Calculated properties

| compound | symmetry | case | method | remark | result | observed |
|---|---|---|---|---|---|---|
| K3MoBr6 | Fm-3m | - | GGA-PBE | - | hole eff. mass (directional harmonic avg.) 2.457 m_e; largest local magnetic moment (spin contribution) 2.119 μ_B | - |
| Sb$_2$Se$_2$Te | - | 2D sheet, +2.25% in-plane uniaxial strain perpendicular to the shortest lattice vector, other dimensions fixed | r²SCAN | - | hole eff. mass (directional harmonic avg.) 0.695 m_e; energy relative to the unstrained structure 3.047 meV per atom; σ$_{2D}$ (uniaxial, tensile positive) 1.480 N/m | - |
| AuCu2I3 | P3m1 | - | HSE03 | - | calculated E$_g$^dir 1.573 eV | - |
| PbGe | P63mc | - | GGA-PBEsol | - | formation energy 0.29 eV atom⁻¹ | - |
| Al$_3$CoCu | I4mm | - | GGA-PBEsol | - | mean atomic volume 12.9 Å³ per atom | - |
| β-tin-type InSb | - | (001) in-plane biaxial strain of +1% | GGA-PBEsol | - | density of states within about 0.2 eV of the Fermi energy 0.412 states/eV per atom; average band velocity magnitude at E$_F$ 12.12 10⁵ m/s; energy relative to the unstrained structure 1.864 meV per atom; average in-plane stress (tensile positive) 0.990 GPa | - |
| O$_4$ScTa | P2$_1$ | +4.5% (100) biaxial strain, out-of-plane dimension fixed | GGA-PBEsol | - | ⟨d$_{NN}$⟩ 2.029 Å; shortest Ta–neighbor distance in the first coordination shell 1.957 Å; largest Ta–ligand distance in the first coordination shell 2.343 Å | - |
| O$_4$TiZr | I-4m2 | - | GGA-PBEsol | - | unit-cell edge length a 3.886 Å; c-axis lattice parameter 10.13 Å; density 4.408 g/cm³; ⟨d$_{NN}$⟩ 1.979 Å; shortest Ti–neighbor distance in the first coordination shell 1.964 Å; largest Ti–ligand distance in the first coordination shell 1.977 Å | O4TiZr (orthorhombic, Pbcn): density 5.15 g/cm³ (theoretical density from unit cell) |
| Co2Pd2SiGe | P3m1 | -2.25% uniaxial strain along [0001], other dimensions held | LDA | - | density of states within about 0.2 eV of the Fermi energy 0.652 states/eV per atom | - |
| FeMnNiPd | Pmmm | - | PET-OMat-S (machine-learned potential) | - | G$_{Hill}$ 56.84 GPa; Hill Young's modulus E$_H$ 140.9 GPa; ν$_H$ 0.240; aggregate compressional wave velocity V$_P$ 4.335 km/s; transverse wave speed c$_T$ in a polycrystalline solid 2.537 km/s; Θ$_D$ (elastic) 356.4 K | - |
| SiSn | P6$_3$/mmc | - | GGA-PBE | doubtful: it includes the strain energy of another functional's geometry | formation energy 0.41 eV atom⁻¹ | - |
| ScBN2 | P-6m2 | on the lattice of AlBN2 | rev-vdW-DF2 | doubtful | density of states within about 0.2 eV of the Fermi energy 0.112 states/eV per atom | - |
| BiTaCl8 | P2 | - | PET-OMat-S+D3(BJ) (machine-learned potential) | - | formation energy -1.47 eV atom⁻¹ | - |
| LaLuO$_3$ | R-3c | under 4 GPa pressure | PBE0@PBE | - | calculated E$_g$^dir 7.121 eV | LaLuO3 (Pnma): optical gap 5.6 eV (at an unstated temperature, on a single crystal) |
| CrMoO$_6$ | - | 2D sheet, biaxially strained in plane by +0.5% | GGA-PBEsol | - | hole eff. mass (directional harmonic avg.) 1.222 m_e; energy relative to the unstrained structure -0.019 meV per atom; mean normal membrane stress (tension positive) 0.400 N/m | - |
| Si5CGe4 | R3m | - | MACE-MPA-0 (machine-learned potential) | - | mean atomic volume 19.6 Å³ per atom | - |
| AuSb$_2$Si$_2$ | C2/c | - | PET-OMat-S (machine-learned potential) | doubtful: it relaxed to a cell whose proportions differ from the given one's by over 8%; without LO-TO splitting | highest optical phonon frequency at Γ 401 1/cm | - |
| PdRuNi2Ge2Si2 | Pm | at 10 GPa | PET-OMat-S (machine-learned potential) | - | mean atomic volume 13.2 Å³ per atom | - |
| AuCuSn$_2$ | P-6m2 | uniaxial strain ε = -2% along [1-100] | GGA-PBEsol | - | mean ε$_{trans}$ 0.730 % | - |
| S$_2$ScTl | P6$_3$/mmc | (0001) in-plane biaxial strain of -1% | GGA-PBEsol | without LO-TO splitting | highest optical phonon frequency at Γ 369 1/cm | - |
| α-Mg3Bi2 | P-3m1 | - | optB86b-vdW | - | wavenumber of the lowest-lying optical phonon at the Brillouin zone centre (negative if imaginary) 51.75 1/cm | - |
| B$_2$O$_7$PbSc$_2$ | R32 | - | GGA-PBE | - | calculated VBM–CBM gap 4.09 eV | - |
| 2H-Se$_2$W | - | - | PET-OMAD-S+D3(BJ) (machine-learned potential) | - | mean atomic volume 18.8 Å³ per atom | volume 20.26 Å³/atom (diffraction) |
| Zr2CSn MAX phase | P63/mmc | +0.75% biaxial strain in the (0001) plane | GGA-PBEsol | - | calculated VBM–CBM gap 0.00 eV | - |
| Fe$_5$Pt$_2$Ru | Cmmm | - | MACE-MPA-0 (machine-learned potential) | - | wavenumber of the lowest-lying optical phonon at the Brillouin zone centre (negative if imaginary) 81.60 1/cm | - |
| S$_6$Sn$_2$V | P-3m1 | uniaxial strain ε = -2% along [11-20] | PBE+D3(BJ) | - | mean atomic volume 20.4 Å³ per atom | - |
| O$_5$VW | I4mm | - | CHGNet 0.3.0 (machine-learned potential) | - | mean atomic volume 17.4 Å³ per atom | - |
| Ge$_2$W | I4/mmm | uniaxial strain ε = +0.75% along [001] | MACE-MPA-0 (machine-learned potential) | - | mean atomic volume 15.6 Å³ per atom | - |
| La$_2$Pd$_2$SnZn | Pc | - | GGA-PBEsol | without LO-TO splitting | highest optical phonon frequency at Γ 212 1/cm | - |
| Ruddlesden–Popper O$_7$Ru$_2$Sr$_3$ | I4/mmm | (100) in-plane biaxial strain of -2.25% | LDA | - | magnetic moment per atom 0.19 μ_B/atom | - |
| CdSeSnTe | P-6m2 | same cell size and shape as CdGeTeSe | TPSS | doubtful | density of states within about 0.2 eV of the Fermi energy 0.082 states/eV per atom | - |
| AgGeNaS$_3$ | P2$_1$ | - | GGA-PBE | - | calculated VBM–CBM gap 1.28 eV | - |